First-principles data

Sn6IrMg6La4 (111) surface (Im-3m) / r2SCAN / surface formation energy: 1.0 J/m2
AlZr6KSi9Te2 (P-4m2) / r²SCAN+rVV10 / G-modulus: 64 GPa / Young's modulus E: 157 GPa
lead bromide (Pca21) / HSE06+D3 / cell volume per atom: 32 A^3/atom; vs measured: PbBr2 (Pnma): volume 30.32 Å³/atom (diffraction)
α-cristobalite GeO2 (P41212) / r2SCAN / cell volume per atom: 15 A^3/atom; vs measured: GeO2 (P42/mnm): volume 9.26 Å³/atom (diffraction)
tulameenite (CuPt2Fe), (111)-oriented surface / r2SCAN (remark: on (111), nearest to Pt) / ΔE‡_diss from H2(g) (r²SCAN): 0.02 eV / E_TS for H2 dissociation in r2SCAN: 0.02 eV
Nb6Ti3Zr6NaN12S6 (P-62m) / r2SCAN / cell volume per atom: 14 A^3/atom
GaZnSr2AsO3 (P4/nmm) / r2SCAN / cell volume per atom: 16 A^3/atom
TcTi11Pb12O35F (Fmm2) / r2SCAN / cell volume per atom: 13 A^3/atom
Li2MgO2 (P-3m1) / HSE06 / calculated bandgap energy: 6.8 eV
Nb3S4 (P63/m) / r2SCAN / theoretical density: 4.95 g/cm^3 / formation energy with respect to competing phases: -21 meV/atom / crystal binding energy relative to isolated atoms: 5.75 eV atom⁻¹ / electronic DOS g(E_F): 0.48 per eV per atom
CuKTe (P63/mmc) / HSE06 / calculated smallest valence-to-conduction band separation at the same k-point: 1.61 eV / calculated E_g^SOC: 1.43 eV / theoretical density: 4.35 g/cm^3 / formation energy with respect to competing phases: -44 meV/atom
Li2VF6 (P2/m) / r²SCAN+rVV10 / cell volume per atom: 11 A^3/atom
CaAs (P-62m) / r2SCAN / enthalpy of formation: -1.3 eV atom⁻¹
CsRbCa2HfNb2O10 (Pmc21) / r2SCAN / bulk modulus B: 69 GPa
Ti2PSe2 (R-3m) / r2SCAN / magnetic moment: 0.0 Bohr magnetons per atom
TiMn2N3 (I4/mmm) / r2SCAN / G-modulus: 137 GPa / Young's modulus E: 337 GPa